First-principles data

1. Sr2ZrHfO6 in P4/mmm, at 8 GPa: HSE06@PBE calculated bandgap energy 5.43 eV
2. MnTe in P63/mmc, at 6 GPa: LDA calculated bandgap energy 0.00 eV [expt.: MnTe (B8, P63/mmc) at ambient pressure: optical gap 1.3 eV]
3. tetragonal Co4Al3Fe in P4/mmm: LDA DOS within ~0.2 eV of EF 0.426 states/eV per atom, spin polarisation near the Fermi level 42.24 %, max. atomic spin moment ms 2.824 μ_B
4. rocksalt NaF in Fm-3m, -1% biaxial strain in the (001) plane: GW (G0W0 from PBE) calculated bandgap energy 10.99 eV [expt.: unstrained NaF (Fm-3m): band gap 11.0 eV]
5. Mn3CuP2O9 in P-1: PBE+U E_f -2.26 eV per atom
6. cubic SrTiO3 in Pm-3m, -1.6% uniaxial strain along [111]: PBE+U cell volume per atom 12.3 Å^3/atom [expt.: unstrained SrTiO3 (Pm-3m): volume 11.85 Å³/atom (diffraction)]
7. WS2, 2D sheet, +6% uniaxial strain along a shortest lattice vector: GFN1-xTB (tight binding) DOS within ~0.2 eV of EF 0.275 states/eV per atom, strain energy per atom 23.39 meV/atom, uniaxial stress (tension positive) 4.096 N/m
8. trigonal Al2NP in P3m1, -1.5% biaxial strain in the (0001) plane: PBE lattice parameter a 3.435 Å, unit cell dimension c 5.844 Å, mass density 2.751 g/cm^3, mean nearest-neighbour distance 2.028 Å, shortest center-to-vertex distance in the Al coordination polyhedron 1.908 Å, longest Al–neighbour distance in the first coordination sphere 2.045 Å
9. orthorhombic FeAlBO4 in Pnma: r2SCAN max. atomic spin moment ms 3.650 μ_B
10. cubic Fe in Fm-3m: PBE (remark: doubtful) magnetization M 0.00 μB per atom [expt.: Fe (phase not stated): saturation moment per atom 2.2 μB (300 K, bulk value)]
11. triclinic YLaSiGeO7 in P1, +1.2% biaxial strain in the (010) plane: HSE06 calculated minimum vertical band gap 6.121 eV
12. HgS in F-43m, on the lattice of HgSe: B3LYP calculated bandgap energy 0.54 eV [expt.: HgS (F-43m): optical gap 0.54 eV (film, absorption edge from transmission and reflection)]
13. NiSi in Pmmn, -2.4% biaxial strain in the (100) plane: PBEsol calculated bandgap energy 0.00 eV [expt.: unstrained NiSi (Pnma): band gap 0 eV (a metal, no gap)]
14. Sc3In2N5 in I4/mmm: PBEsol lattice parameter a 3.203 Å, unit cell dimension c 22.87 Å, mass density 6.152 g/cm^3, mean nearest-neighbour distance 2.234 Å, shortest center-to-vertex distance in the N coordination polyhedron 2.187 Å, longest N–neighbour distance in the first coordination sphere 2.337 Å
15. hexagonal K3ClBr2 in P-6m2: PBEsol E_f -1.86 eV per atom
16. tetragonal ordered Sr0.5Ba0.5RuO3 in P4/mmm: r2SCAN spin polarisation near the Fermi level -59.30 %
17. trigonal Hf3Mo3C2N4 in P3m1, +1.5% biaxial strain in the (11-20) plane: LDA cell volume per atom 11.0 Å^3/atom
18. tetragonal NaLaCo2F8 in I422: PBE+U lattice parameter a 5.538 Å, unit cell dimension c 10.87 Å
19. CoAgAl in I4mm: PET-OMAD-S (machine-learned potential) cell volume per atom 13.4 Å^3/atom
20. monoclinic InSe: rev-vdW-DF2 mh* (harmonic average over directions) 0.240 m0 [expt.: InSe (3-layer polytype, R3m): hole mass 0.73 m_e (in the basal plane, photoluminescence of acceptor levels)]
21. rhombohedral Ga2CS in R3m, +1% uniaxial strain along [0001]: HSE06@PBE calculated bandgap energy 1.69 eV
22. ZnSc2O4 in Fd-3m: PBEsol bulk modulus B 162 GPa
23. trigonal LaYAl2O6 in P3m1: HSE06 calculated minimum vertical band gap 4.292 eV
24. tetragonal BaSnO2 in P4mm: rev-vdW-DF2 mh* (harmonic average over directions) 0.982 m0, isotropic shear modulus μ (Hill approximation) 26.99 GPa, modulus of elasticity (Hill average) 70.47 GPa, second-order elastic constant C11 100.7 GPa, second-order elastic constant C12 82.49 GPa